First-principles data

- La3Ni2Ge2 (space group Immm): DFT (r2SCAN) magnetic moment per atom 0.0 Bohr magnetons per atom
- chalcopyrite magnesium silicon arsenide: Meep, on r2SCAN with the gap of HSE06 wire-grid polarizer extinction ratio at 193 nm 21.4 dB, 193 nm transmittance as a wire-grid polarizer 33 %
- Ba3SiO5 (space group I4/mcm): r2SCAN, harmonic r2SCAN-calculated lowest optical vibrational frequency at Γ (minus sign for imaginary modes) 43 cm^-1, maximum Γ-point phonon frequency ω_max (r²SCAN, no non-analytic term correction) 898 cm^-1, lowest r2SCAN vibrational frequency among modes that double the unit cell (negative for an imaginary mode) 39 cm^-1, r2SCAN most negative phonon frequency (0 if no imaginary modes) 0 cm^-1, ω_max (r2SCAN) 955 cm^-1, average phonon frequency ⟨ω⟩ calculated with r2SCAN 307 cm^-1
- Ba7In3O2 (space group I4/mmm): r2SCAN+rVV10 magnetic moment per atom 0.0 Bohr magnetons per atom
- Cu2O (copper(I) oxide) (space group Pn-3m): Boltzmann equation in r2SCAN Wigner coherence term as a fraction of the total lattice thermal conductivity at 300 K (r2SCAN, Boltzmann transport) 5.74 %, ratio of maximum to minimum directional lattice thermal conductivity at 300 K from the Boltzmann transport equation with the r2SCAN functional 1.00, smallest principal value of the lattice thermal conductivity tensor at 300 K calculated with the r²SCAN functional 3.86 W/mK, mean phonon Γ/ω at 300 K (r2SCAN BTE) 3.46 %, average lattice thermal conductivity at 300 K from the Boltzmann transport equation with r2SCAN 3.86 W/mK; vs lab value: thermal conductivity = 5.6 W/(m K) (single crystal, 300 K)
- Ag1 Ga1 Pt2 (space group P4/mmm): DFT (r2SCAN) incompressibility 190 GPa
- Sc4FeAl3 (space group Im-3m): DFT (r2SCAN) volume 19 Å3/atom
- Ba2 Br1 Sb1 (space group R-3m): r2SCAN+rVV10 incompressibility 24 GPa
- BaRh2Ga2 (space group Fddd): DFT (r2SCAN) volume 22 Å3/atom
- Co1 Sc2 (space group I4/mcm): DFT (r2SCAN) volume 19 Å3/atom; vs lab value: volume = 19.04 Å³/atom (diffraction)
- Hf2 O1 Zr1 (space group Cmmm): DFT (r2SCAN) shear elastic modulus 90 GPa, Young's modulus E 225 GPa
- Ni1 P4 Si3 (space group I-42m): DFT (r2SCAN) formation enthalpy -0.3 eV/atom